First-principles data

When HfSSe [No. 156] is calculated with PBE+D3(BJ) (remark: doubtful), the volume is 23.0 Å³/atom. We ran DFT (PBEsol) on TaRuO4 [No. 14] (remark: doubtful) and found that its density of states within about 0.4 eV of the Fermi level is 0.523 states/eV per atom and its spin polarisation near the Fermi level is -36.35 %. When hexagonal WO3 [P6/mmm] (at 8 GPa) is calculated with HSE06@PBE, the calculated band gap is 2.26 eV. In the lab, WO3 (hexagonal, P6/mmm) shows an optical gap of 3.17 eV (nanostructure, hydrothermal nanosheet film grown with 20% ethanol, UV-Vis Tauc plot). We ran PW91 on Pt2SSe3 [No. 2] (remark: doubtful: it includes the strain energy of another functional's geometry) and found that its energy of formation is -0.35 eV/atom. We ran PBE+D2 on MnSi [F-43m] and found that its calculated band gap is 0.00 eV. In experiments on MnSi (P213), the band gap is 0 eV (a metal, no gap). When Pb2FeTaO6 [No. 225] (+2% strain applied along the [111] axis) is calculated with DFT (r2SCAN) (remark: not the ground state), the volume is 12.9 Å³/atom. We ran DFT (PBE) on Pb3Sn2Se2Te3 [No. 107] (-1.5% strain applied along the [110] axis) (remark: doubtful: the gap is so narrow that the bands may be inverted) and found that its hole mass (harmonic mean over directions) is 0.204 m_e. When GaBP2 [No. 115] is calculated with DFT (PBE) (remark: doubtful), the static permittivity is 11.9. We ran DFT (PBE) on Li4MoCo3P4 [No. 38] and found that its density is 4.180 g/cm³, its mean distance to the nearest neighbour is 2.360 Å, its lattice constant a is 3.720 Å, its lattice constant b is 7.574 Å, its lattice constant c is 11.97 Å and its mean distance from the Co site to its 4 nearest neighbours is 2.262 Å. When Al2AsSb [No. 115] is calculated with DFT (PBE), the volume is 26.8 Å³/atom. We ran DFT (PBEsol) on cubic BaTiO3 (under biaxial strain of +1.5% in the (001) plane) and found that its volume is 12.9 Å³/atom. Measurements on unstrained BaTiO3 (Pm-3m) find a volume of 12.86 Å³/atom (diffraction). When SnSi11 [No. 21] (under biaxial strain of +0.8% in the (001) plane) is calculated with DFT (r2SCAN) (remark: doubtful), the energy relative to the unstrained cell is 1.473 meV/atom.